Simulation summary

crystal & space group & system & theory & result & measured \\
\hline
Na2Eu(CO3)F3 & Pbca & - & r2SCAN & mean Bader basin volume V_Bader of Na 8.6 Å3; mean Bader basin volume V_Bader of Eu 14.1 Å3; mean Bader basin volume V_Bader of C 3.3 Å3; mean Bader basin volume V_Bader of O 15.6 Å3; mean Bader basin volume V_Bader of F 14.6 Å3 & - \\
NH4ZrF5·H2O & P21/c & - & r²SCAN+rVV10 & splitting of the top two valence bands 0.00 eV & - \\
C15H13ClNO2PSe & P-1 & - & r²SCAN+rVV10 & effective mass of electrons 9.70 m_0 & - \\
YHfGe & I4/mmm & - & r2SCAN & imaginary part of the interband dielectric function at 3 eV 12; imaginary part of the interband dielectric function at 5 eV 8.8 & - \\
LaPt3Sn & I4mm & - & r2SCAN & bulk modulus B_0 131 GPa & - \\
Ca2NiZn4Ga3 & P-4m2 & - & r2SCAN & Ca 3d partial density of states at the Fermi level per eV per Ca atom 0.45; Ni 3d partial density of states at the Fermi level per eV per Ni atom 0.75; Zn 3d partial density of states at the Fermi level per eV per Zn atom 0.014; Ga 4s partial density of states at the Fermi level per eV per Ga atom 0.039; Ga 4p partial density of states at the Fermi level per eV per Ga atom 0.53 & - \\
LaAu2In & P63/mmc & - & r2SCAN & imaginary part of the interband dielectric function at 0.5 eV 78; imaginary part of the interband dielectric function at 0.75 eV 51; imaginary part of the interband dielectric function at 1 eV 27; imaginary part of the interband dielectric function at 1.25 eV 15; imaginary part of the interband dielectric function at 1.5 eV 12; imaginary part of the interband dielectric function at 2 eV 12 & - \\
AgGaAl4 & P2/c & - & r2SCAN & number of electrons in occupied 4d states per Ag atom 9.7; E_F-referenced center of mass of the occupied Ag 4d partial DOS -6.03 eV; number of electrons in occupied 4s states per Ga atom 1.2; E_F-referenced center of mass of the occupied Ga 4s partial DOS -5.76 eV; number of electrons in occupied 4p states per Ga atom 2.1; E_F-referenced center of mass of the occupied Ga 4p partial DOS -4.59 eV & - \\
Ti2Zn5Si & Pbam & - & r2SCAN & unscreened Drude ħω_p 3.76 eV; smallest principal value of unscreened ħω_p 3.36 eV; lowest bulk plasmon energy 15.54 eV; solar absorptance of an opaque sample 46 %; luminous transmittance T_lum for a 10 nm thin film 24 %; energy width ΔE of the hyperbolic window 0.00 eV & - \\
Sc2Co3Zn & R-3m & - & r2SCAN & abs. cross section per particle volume (small sphere in water, 400–700 nm) 15 μm²/μm³; abs. cross section per particle volume (small sphere in water, 700–1350 nm) 5.1 μm²/μm³ & - \\
RbAgScBr5 & C2/c & - & r²SCAN+rVV10 & splitting of the top two valence bands 0.17 eV & - \\
La2Ir4Ga3Ge & P-4m2 & - & r2SCAN & stiffness coefficient c11 196 GPa; stiffness coefficient c12 123 GPa; stiffness coefficient c13 120 GPa; stiffness coefficient c33 210 GPa; stiffness coefficient c44 37.6 GPa; stiffness coefficient c66 32.1 GPa & - \\
CaPt2Zn5 & Immm & - & r2SCAN & imaginary part of the interband dielectric function at 0.5 eV 78; imaginary part of the interband dielectric function at 0.75 eV 66; imaginary part of the interband dielectric function at 1 eV 39; imaginary part of the interband dielectric function at 1.25 eV 27; imaginary part of the interband dielectric function at 1.5 eV 22; imaginary part of the interband dielectric function at 2 eV 16 & - \\
La4IrPtI2 & P2/m & - & r²SCAN+rVV10 & mean Bader basin volume V_Bader of La 24.6 Å3; mean Bader basin volume V_Bader of Ir 34.5 Å3; mean Bader basin volume V_Bader of Pt 35.2 Å3; mean Bader basin volume V_Bader of I 44.4 Å3 & - \\
Zr2Fe3Al & R-3m & - & r2SCAN & magnetic moment 0.00 Bohr magnetons per atom & - \\
BaHI2 & C2/m & - & HSE06 & computed smallest direct band-gap energy E_g,dir 4.82 eV; computed band gap in the presence of spin-orbit coupling 4.34 eV; computed minimum direct band gap with spin-orbit coupling 4.67 eV & - \\
LaAl2C2 & P-3m1 & - & r2SCAN & reflectance (λ = 450 nm) 32 %; reflectance (λ = 550 nm) 30 %; reflectance (λ = 633 nm) 27 %; reflectance (λ = 650 nm) 27 % & - \\
RbNaSeO3 & P-3m1 & - & r2SCAN & computed smallest direct band-gap energy E_g,dir 4.88 eV & - \\
Ca2Au3In6 & P-62m & - & r2SCAN & reflectance (λ = 450 nm) 58 %; reflectance (λ = 550 nm) 62 %; reflectance (λ = 633 nm) 58 %; reflectance (λ = 650 nm) 59 % & - \\
CuIn2Te4 & C2/m & - & r²SCAN+rVV10 & imaginary part of the interband dielectric function at 0.5 eV 9.4; imaginary part of the interband dielectric function at 0.75 eV 12; imaginary part of the interband dielectric function at 1 eV 11; imaginary part of the interband dielectric function at 1.25 eV 8.7; imaginary part of the interband dielectric function at 1.5 eV 9.0; imaginary part of the interband dielectric function at 2 eV 7.5 & - \\
Cs2Ce2US6 & C2/m & - & r²SCAN+rVV10 & b-axis hole mass m_h,b 24 m_0; m_h* (∥ a) 42 m_0 & - \\
ScCr2B2 & I4/mmm & - & r2SCAN & bulk modulus B_0 225 GPa & - \\
Ba6AuI3Br2 & C2/m & - & r²SCAN+rVV10 & formation energy per atom -1.55 eV atom⁻¹ & - \\
Tm2Al3Si2 & C2/m & - & r2SCAN & average volume per atom 18.3 Å3/atom & volume = 18.33 Å³/atom (diffraction) \\
CaSnF4 & P4/mmm & - & r2SCAN & shear modulus 31.0 GPa; Young's modulus E 82.7 GPa; Poisson's ratio σ 0.33; D_calc 4.36 g/cc; bulk modulus of elasticity 82.6 GPa; universal anisotropy index A^U 0.30 & - \\
Y2Cu7Al3 & P2/m & - & r2SCAN & ε′(633 nm) -7.8; imaginary relative permittivity (2nk) at 633 nm 8.5 & - \\
CsEuBrCl2 & P4/mbm & - & r²SCAN+rVV10 & spontaneous magnetization 0.46 T & - \\
Y4Al2O & I4/mmm & - & r2SCAN & formation energy per atom -1.13 eV atom⁻¹ & - \\
BaAsSe3 & P21/c & - & r²SCAN+rVV10 & electron DOS mass m_de 5.6 m_0; CB effective density of states at room temperature 3.3e+20 cm^-3; CB1–CB2 separation 0.00 eV; effective mass of holes 1.7 m_0; m_h* (DOS) 3.6 m_0; VB effective density of states at room temperature 1.7e+20 cm^-3 & - \\
FeNi5Sb & P4/mmm & 121Sb Mössbauer spectrum & r2SCAN & chemical isomer shift of antimony with respect to InSb 1.55 mm/s; antimony nuclear quadrupole coupling e²Qq 4.21 mm/s; EFG tensor eigenvalue V_zz for Sb -9.61 ×10²¹ V/m²; antimony electric field gradient (EFG) asymmetry parameter 0.00 & - \\
Ag5VS4Br2 & Amm2 & - & r²SCAN shifted to the HSE06 gap & computed offset of the absorption onset above the band gap 0.01 eV; direct-transition absorption onset at α = 10 × 10⁴ cm⁻¹ 1.94 eV; α at 589 nm (direct transitions only) 24 per μm; theoretical maximum power conversion efficiency of a 0.5 μm thick solar cell from direct absorption 32.9 % & - \\
Sr6CaHf(BO3)6 & R-3 & - & r²SCAN shifted to the HSE06 gap & direct-transition absorption onset at α = 1 × 10⁴ cm⁻¹ 6.68 eV; computed offset of the absorption onset above the band gap 0.22 eV; direct-transition absorption onset at α = 10 × 10⁴ cm⁻¹ 6.82 eV; α at 589 nm (direct transitions only) 0.00 per μm; theoretical maximum power conversion efficiency of a 0.5 μm thick solar cell from direct absorption 0.0 % & - \\